Calculations on cubic Gd₄As₃Te (Pm3̄m, #221) with r2SCAN meta-GGA yield a shear modulus of 50 GPa and a Young's modulus of 123 GPa.
With r2SCAN+U, we obtain for orthorhombic KNiZrF₇ (Cmcm, #63) (remark: the magnetic order is undecided) a largest atomic moment of 1.76 μB, a magnetisation of 0.16 T and a lead of parallel spins over the best other order of 0.0 meV per magnetic atom.
With r2SCAN meta-GGA, we obtain for orthorhombic BaCu₂Zn₃ (Cmcm, #63) a magnetic moment of 0.00 μB/atom.
With DFT (PBE), we obtain for rhombohedral tungsten(IV) telluride (R3̄m, #166) (compare: structure) a band gap in PBE of 1.04 eV. Measurements on WTe2 (1T') find a band gap of 0.06 eV (monolayer, film, epitaxial, approximate, spin-orbit gap, STS and ARPES).
Calculations on orthorhombic LaAuAl (Pnma, #62) with r2SCAN meta-GGA yield a density of 8.67 g/cm³, an energy above competing phases of 23 meV/atom, a cohesive energy of 4.44 eV/atom and a states at Fermi level of 0.81 per eV per atom.
With r2SCAN+U, we obtain for tetragonal Li₂GeVO₅ (P4/nmm, #129) (remark: the magnetic order is undecided) a largest atomic moment of 0.71 μB, a magnetisation of 0.00 T and a lead of parallel spins over the best other order of 0.0 meV per magnetic atom.
With r2SCAN+U, we obtain for rhombohedral Na₇Fe₆O₁₃ (R3̄, #148) a volume of 10.9 Å³/atom.
With r2SCAN meta-GGA, we obtain for Ba2HfTiO6 (P4mm) a shear modulus of 101 GPa and a Young's modulus of 249 GPa.
With HSE06 hybrid DFT, we obtain for trigonal K₂Al₂Sb₂O₇ (P3̄m1, #164) a calculated band gap of 4.45 eV.
Calculations on LaWC2 (Pnma) with r2SCAN meta-GGA yield a volume of 15.0 Å³/atom.
With r2SCAN meta-GGA, we obtain for trigonal Rb₂Hg₇ (P3̄m1, #164) a formation energy of -0.25 eV/atom.
With HSEsol, we obtain for NaNbSe2 (P63/mmc) a calculated band gap of 0.94 eV.
With r2SCAN+rVV10, we obtain for monoclinic TlHg₃O₂F₃ (Cm, #8) a density of 10.05 g/cm³ and a cohesive energy of 2.61 eV/atom.
With r2SCAN meta-GGA, we obtain for tetragonal La₃YN₄ (P4/mmm, #123) a calculated band gap of 0.12 eV.
With r2SCAN meta-GGA, we obtain for CaBiF7 (P21/m) a density of 4.79 g/cm³ and a cohesive energy of 3.92 eV/atom.
Calculations on RbGaH2 (Pnma) with r2SCAN meta-GGA yield a magnetic moment of 0.00 μB/atom.
With r2SCAN meta-GGA, we obtain for LiAl(CN2)2 (C2/c) a density of 2.40 g/cm³, an energy above competing phases of 17 meV/atom and a cohesive energy of 5.58 eV/atom.
With r2SCAN+rVV10, we obtain for monoclinic Rb₂Zn₃TeS₃ (Cc, #9) a volume of 25.8 Å³/atom.
Calculations on tetragonal LiCu₃ (P4/mmm, #123) with DFT (PBEsol) yield a density of 6.94 g/cm³ and a states at Fermi level of 0.31 per eV per atom.
Calculations on monoclinic RbMnO₂ (P2₁/m, #11) with r2SCAN+rVV10 yield a volume of 15.2 Å³/atom.
Calculations on orthorhombic Li₃BeF₅ (Pmn2₁, #31) with TASK yield a calculated excess of the least direct gap over the band gap in TASK of 0.02 eV.
Calculations on tetragonal CsRuF₃ (P4/mmm, #123) with HSE06 hybrid DFT yield a volume of 18.4 Å³/atom.
Calculations on α-CsPbI3 (Pm-3m) with HSE06 hybrid DFT yield a calculated band gap of 1.80 eV.
Calculations on Föppl-structure dilithium peroxide with r2SCAN meta-GGA yield a volume of 8.0 Å³/atom. In the lab, it shows a volume of 8.37 Å³/atom (diffraction).
Calculations on tetragonal BeHF (I4̄m2, #119) with r2SCAN meta-GGA yield a volume of 10.9 Å³/atom.
Calculations on trigonal MnTcBr₆ (P3̄1m, #162) with r2SCANh yield a largest atomic moment of 4.48 μB, a magnetisation of 0.09 T and a lead of parallel spins over the best other order of -59 meV per magnetic atom.
With r2SCAN meta-GGA, we obtain for MnP-type platinum monogermanide a formation energy of -0.47 eV/atom. In the lab, PtGe (Pnma) shows a formation enthalpy of -90.79 kJ/mol (direct synthesis calorimetry).
With PBEsol+DMFT at 600 K with a fixed double counting, paramagnetic, we obtain for tetragonal MnFeIr₄ (P4/mmm, #123) (double counting: fixed, kelvin: 600) a paramagnet's gap by DMFT of 0.0 eV, a paramagnet's largest lasting local moment along one axis by DMFT of 3.1 μB and a largest instantaneous local moment along one axis by DMFT of 3.36 μB.
Calculations on cubic CsNa₂Bi (Fm3̄m, #225) with HSE06 hybrid DFT yield a calculated band gap of 0.64 eV.
Calculations on antiperovskite manganese nickel nitride with r2SCAN meta-GGA yield a density of 6.75 g/cm³, an energy above competing phases of 53 meV/atom, a cohesive energy of 4.19 eV/atom and a states at Fermi level of 0.56 per eV per atom.
Calculations on Ca3La3Cr2N7 (R3) with r2SCAN meta-GGA yield a magnetic moment of 0.00 μB/atom.
Calculations on rhombohedral K₂Mg₂(CO₃)₃ (R32, #155) with r2SCAN+rVV10 yield a bulk modulus of 81 GPa.